formula & space group & system & functional & remark & result & expt. \\
\hline
2H-tungsten disulfide & P6$_3$/mmc & isolated sheet, N = 5 layers & HSE06@PBE & - & ionization energy 5.33 eV & WS2 (R3m): ionisation energy 5.74 eV (film, 1 layer) \\
hcp aluminum & P6$_3$/mmc & H$_{i}$ (q = 0), 48-atom supercell, referenced to the pure elements & MACE-MPA-0 (machine-learned potential) & - & formation energy 0.59 eV & - \\
ZnH2O2 & - & neutral O vacancy in a sheet, 35-atom cell, from the pure elements & SevenNet-l3i5+D3(BJ) (machine-learned potential) & - & formation energy 3.57 eV & - \\
ordered Mg$_2$Sn$_{0.5}$Ge$_{0.5}$ & P4/mmm & Sb$_{Ge}$, site fraction 1/4 & PET-OMat-S (machine-learned potential) & - & substitution energy -0.04 eV & - \\
CaCu$_2$Pt$_3$ & Cmmm & - & PET-OMAD-S (machine-learned potential) & - & formation energy -0.44 eV per atom & - \\
niobium diselenide & P6$_3$/mmc & isolated sheet, N = 5 layers & LDA & - & work function 5.86 eV & NbSe2 (P63/mmc): work function 5.9 eV \\
silver subfluoride (Ag$_2$F) & - & V$_{Ag}$ (q = 0), supercell size: 27 atoms & PBE & - & mean outward shift of the defect site's first shell of neighbours 0.066 Å; largest shift of a host atom 0.085 Å & - \\
silicon diselenide & C2/c & Cl$_{Se}$, site fraction 1/24 & PBE+D3(BJ) & - & substitution energy 0.79 eV & - \\
Hf$_2$TiSnO$_8$ & P2 & - & r2SCAN & doubtful & electron effective mass 1.30 electron masses & - \\
MnS & Fm-3m & Fe substituting for Mn, 1 in 16 & PBEsol & not the ground state & lattice constant a 4.942 Å; mean distance from the doped site to its 6 nearest neighbours 2.446 Å; change in volume per atom -0.429 % & - \\
Sn2AsBr & Pmn21 & sheet, 1 layer & rev-vdW-DF2 & - & electron affinity 4.75 eV & - \\
Ag$_3$AsSe$_4$ & I$\bar{4}$2m & Cd$_{Ag}$ (site 1 of 2), site fraction 1/12 & PET-OMAD-S (machine-learned potential) & - & substitution energy -0.84 eV & - \\
tin antimonide & I$\bar{4}$m2 & (100) surface, film 15.1 angstroms in thickness & optB88-vdW & - & density of states within about 0.2 eV of the Fermi level 0.528 states/eV per atom & - \\
double perovskite strontium nickel molybdate & I4/m & In$_{Ni}$, site fraction 1/4 & r2SCAN & - & calculated widest gap near the Fermi level 1.486 eV; calculated gap between filled and empty levels 0.000 eV & Sr2NiMoO6 (I4/m): band gap 2.1 eV (nanostructure, optical absorption) \\
ordered MoAs$_{0.5}$P$_{0.5}$ & Pmn2$_1$ & (100) surface, film 9.8 angstroms in thickness & r2SCAN & - & work function 4.39 eV & - \\
cubic perovskite cesium calcium fluoride & Pm$\bar{3}$m & V$_{Cs}$ (q = 0), supercell size: 35 atoms & PBEsol & - & mean outward shift of the defect site's first shell of neighbours 0.128 Å; largest shift of a host atom 0.143 Å & - \\
KFe2As2 & I4/mmm & - & PBE & - & magnetic moment 0.33 μB per atom & - \\
TiAl2 & - & (001) film, about 12 Å thick, with Si for the outermost Al & WC & - & density of states at the Fermi level 0.554 states/eV per atom & - \\
ordered W$_{0.5}$Mo$_{0.5}$ & Cmmm & - & WC+SOC & - & calculated band gap 0.00 eV & - \\
NaLiAl2O4 & C2/m & (010) surface, 4.3 Å film & HSE06@PBE & - & electron affinity 2.20 eV & - \\
hexagonal Laves phase TaCr$_2$ & - & - & PBEsol & - & formation energy -0.11 eV per atom & TaCr2 (phase not stated): formation enthalpy -6.45 kcal/mol (298 K) \\
NbTi$_3$O$_8$ & Pmm2 & V$_{Ti}$ (q = 0) (site 1 of 3), 24-atom supercell, referenced to the pure elements & MACE-MPA-0 (machine-learned potential) & - & formation energy 9.45 eV & - \\
TaNbC2 & R-3m & (010) surface, 7.9 Å film & PBEsol & - & surface energy 3.58 J/m² & - \\
AlIn2Ga3As6 & P31m & - & HSE06 & doubtful: it includes the strain energy of another functional's geometry & energy of mixing from InGaAs2 and AlGaAs2 in the P3m1 structure -4.079 meV/atom & - \\
CuAu-I ordered In$_{0.5}$Ga$_{0.5}$As & P$\bar{4}$m2 & V$_{As}$ (q = 0), 32-atom supercell, referenced to the pure elements & PBEsol & doubtful & formation energy 2.61 eV & - \\
In2Al4NP5 & P1 & neutral Al vacancy (site 3 of 4), 24-atom cell & LDA & doubtful & net spin moment of the cell 0.001 μB; largest spin moment on one atom 0.000 μB & - \\
ordered Sn$_{0.5}$Si$_{4.5}$C & Cm & - & PBE & doubtful: it includes the strain energy of another functional's geometry & formation energy 0.39 eV per atom & - \\
ordered LiBa$_{0.5}$Sr$_{0.5}$B$_3$S$_6$ & P1 & - & PET-OMAD-S (machine-learned potential) & - & transverse speed of sound in a polycrystal 1.966 km/s; elastic Debye temperature 237.0 K & - \\
Pb$_3$Sn$_2$SeTe$_4$ & I4mm & (100) surface, film 8.9 angstroms in thickness & PBEsol & - & mean distance to the nearest neighbour 2.964 Å; distance between the film's outermost nuclei 7.785 Å; shortest distance between two atoms 2.795 Å & - \\
ordered Ga$_{0.4}$Al$_{0.6}$As$_{0.8}$Sb$_{0.2}$ & R3m & (11$\bar{2}$0) surface, film 8.2 angstroms in thickness & PBE & - & electron affinity 4.07 eV & - \\
boron phosphide & R3m & O$_{P}$, site fraction 1/25 & rVV10 & doubtful: the moment doesn't fit the electron count, so bands are partly filled on this k-mesh & calculated widest gap near the Fermi level 0.649 eV; calculated gap between filled and empty levels 0.000 eV & undoped BP (zinc blende, F-43m): band gap 2.0 eV \\
Hf$_2$CN & Pmmn & (010) surface, film 9.2 angstroms in thickness & PBE & - & surface energy 1.58 J/m² & - \\